First-principles data

Compound	Symmetry	Case	Functional	Remark	Result	observed
AsC2PV4	P-6m2	1 + 1 superlattice	GGA-PBEsol	-	formation enthalpy -0.7 eV per atom	-
HfN3NbZr	P3m1	-	r²SCAN	-	electronic density of states near the Fermi level (within about 0.4 eV) 0.343 states/eV per atom	-
GaAlCO	P3m1	-	PW91	doubtful: it includes the strain energy of another functional's geometry	formation enthalpy -0.8 eV per atom	-
α-tungsten(VI) oxide	P4/nmm	-	r²SCAN	-	formation enthalpy -2.3 eV per atom	WO3 (P21/c): formation enthalpy -842.9 kJ/mol
2H-tungsten diselenide	P63/mmc	-	optB88-vdW	-	calculated bandgap energy 1.0 eV	band gap 1.2 eV (layer-type)
wurtzite zinc(II) oxide	P63mc	-	PBEsol+D3(BJ)	-	orientationally averaged effective hole mass (harmonic average) 0.374 m0	hole mass 0.59 m_e (wurtzite, single value)
Ge2SSe2Sn2Te	Pm	1 + 1 superlattice	r2SCAN+rVV10	-	V/N 26 Å^3/atom	-
ZrC (zirconium monocarbide)	P63/mmc	-	TPSS	-	V/N 13 Å^3/atom	ZrC (Fm-3m): volume 12.98 Å³/atom (298 K, diffraction)
GePdPtSi	Pmc21	1 + 1 superlattice	MACE-MPA-0 (machine-learned potential)	-	formation enthalpy -0.5 eV per atom	-
BiSbSeTe2	-	ultrathin sheet, two layers, parallel, Te over Bi	PBE+D3	doubtful	CBM depth below vacuum 5.5 eV	-
AgAuCuIn	P4/mmm	1 + 1 superlattice	WC	-	electronic density of states near the Fermi level (within about 0.4 eV) 0.274 states/eV per atom	-
FeNiPt2	P4/mmm	-	r²SCAN	-	electronic density of states near the Fermi level (within about 0.4 eV) 0.626 states/eV per atom; degree of spin polarisation around EF -52.56 %; highest spin magnetic moment among all atomic sites 3.465 Bohr magnetons	-
Cd4SSe2Te	Cm	1 + 1 superlattice	LAK	-	electronic density of states near the Fermi level (within about 0.4 eV) 0.075 states/eV per atom	-
SSeSn2	Pmn21	-	LDA	-	formation enthalpy -0.4 eV per atom	-
BiSbSe3	-	ultrathin sheet, two layers, turned 180°, Se over Sb	PBE+D4	-	calculated minimum direct band gap 0.459 eV	-
SnTe2Zn	-	ultrathin sheet, two layers, turned 180°, Te over Te	r2SCAN+D3(BJ)	-	lattice constant a 4.268 angstrom; mean nearest-neighbour (NN) spacing 2.707 angstrom; thickness between the outermost atoms 14.24 angstrom; center-to-center interlayer distance 9.184 angstrom	-